Computed values

When Pd3LiGe2O6 (C2/m, monoclinic) is calculated with DFT (r2SCAN), the variation of reflectance R with polarisation at 633 nm is 12 points, the mean interband contribution to Im ε between 800 and 2500 nm is 4.6, the average C_abs/V of a small sphere in water (λ = 700–1350 nm) is 12.7 μm² per μm³ and the average C_abs/V of a small sphere in water (λ = 400–700 nm) is 28.4 μm² per μm³.
We ran r²SCAN+U on La3YCr4O16 (P-4) (remark: the magnetic order is undecided) and found that its magnetic moment per atom is 0.17 Bohr magnetons per atom.
When AlPtDy (Pnma, orthorhombic) is calculated with DFT (r2SCAN), the mass density is 10.95 g cm⁻³, the ΔE vs. competing phases is -71 meV/atom and the total DOS at the Fermi energy is 0.44 per eV per atom.
When Ni2Cu8Al (I4/mmm) is calculated with DFT (r2SCAN), the K_0 is 169 GPa.
We ran hybrid DFT (HSE06) on Sc2CaO4 (Pnma, orthorhombic) and found that its lattice thermal conductivity along the a axis at 300 K from the Boltzmann transport equation with HSE06 is 4.68 W m-1 K-1, its lattice thermal conductivity along the b axis at 300 K from the Boltzmann transport equation with HSE06 is 11.02 W m-1 K-1, its c-axis lattice thermal conductivity at 300 K from the Boltzmann transport equation with HSE06 is 4.64 W m-1 K-1, its cutoff MFP giving half of the total lattice thermal conductivity at 300 K by the BTE with the HSE06 hybrid functional is 20.0 nm, its isotopically pure mean κ_L at 300 K (HSE06, BTE) is 6.81 W m-1 K-1 and its relative contribution of four-phonon processes to the scattering of heat-carrying modes at 300 K, from the Boltzmann transport equation with HSE06 is 9.5 %.
When Nb2TcSe (P4/nmm) is calculated with DFT (r2SCAN), the magnetic moment per atom is 0.00 Bohr magnetons per atom.
We ran r²SCAN+U on CuCaO2 (Cmmm, orthorhombic) and found that its volume per atom is 11.8 Å³/atom.
We ran DFT (r2SCAN) on ordered Sr0.25Ca0.75Si (Pmm2, orthorhombic) and found that its magnetic moment per atom is 0.00 Bohr magnetons per atom.
We ran r²SCAN+D4 on CdBi2Se2S2 (R-3m, rhombohedral) and found that its volume per atom is 25.9 Å³/atom.
When NaI (P63/mmc) (no spin) is calculated with DFT (r2SCAN), the E_f is -1.43 eV per atom. Measurements on NaI (Fm-3m) find a formation enthalpy of -287.7 kJ/mol, or -1.491 eV/atom (compiled standard enthalpy).
When TmTa5B12 (P6/mmm) is calculated with DFT (r2SCAN), the mass density is 11.78 g cm⁻³, the ΔE vs. competing phases is 41 meV/atom and the total DOS at the Fermi energy is 0.23 per eV per atom.
When InZnEu (Pnma, orthorhombic) is calculated with r²SCAN, Reuss's bound at 300 K, the B_R (300 K, r2SCAN) is 43.8 GPa.
When CuBS2 (Cc) is calculated with DFT (r2SCAN), the magnetic moment per atom is 0.00 Bohr magnetons per atom.
When MgSb2Te4 (R-3m, rhombohedral) is calculated with r²SCAN's bands fitted to HSE06's (with spin-orbit coupling), the bandgap of the input band structure (HSE06 with SOC) is 0.24 eV.
When W2ScB6 (R-3m, rhombohedral) is calculated with DFT (r2SCAN), the mass density is 9.80 g cm⁻³, the ΔE vs. competing phases is 108 meV/atom, the E_coh per atom is 6.85 eV per atom and the total DOS at the Fermi energy is 0.28 per eV per atom.
We ran DD-r²SCANH with spin-orbit coupling on VTl5O5 (P1, triclinic) and found that its calculated band gap is 2.20 eV.
We ran r²SCAN+rVV10 on In4HgP5 (I-4, tetragonal) and found that its G is 23 GPa and its modulus of elasticity is 62 GPa.
When the (11-2) surface of LaInBi2 (P21/m) is calculated with DFT (r2SCAN), the surface formation energy is 0.51 J/m².
We ran DFT (r2SCAN) on Ti4C3 (Cmmm) (spin-orbit: if heavy) and found that its Allen–Dynes logarithmic average frequency is 44.1 meV and its λ⟨ω²⟩ (r2SCAN, with any SOC correction) is 887 meV².
When Cu4Sn (R-3m) is calculated with r²SCAN+rVV10, the mass density is 9.31 g cm⁻³, the E_coh per atom is 3.95 eV per atom and the total DOS at the Fermi energy is 0.234 per eV per atom.
We ran hybrid DFT (HSE06) on V2CaO6 (C2/m, monoclinic) (temperature: 300) and found that its c-axis lattice thermal conductivity at 300 K from the Boltzmann transport equation with HSE06 is 2.81 W m-1 K-1.
We ran HSE06+D3 on Ge(TeO3)2 (P-3) and found that its magnetic moment per atom is 0.00 Bohr magnetons per atom.
We ran DFT (r2SCAN) on the (103) surface of Be7SiN6 (P-4m2) (remark: may be polar) and found that its surface formation energy is 2.15 J/m².
We ran DD-RSH-CAM with spin-orbit coupling on Sr(NH3)2Te (C2/c) and found that its calculated band gap is 3.77 eV.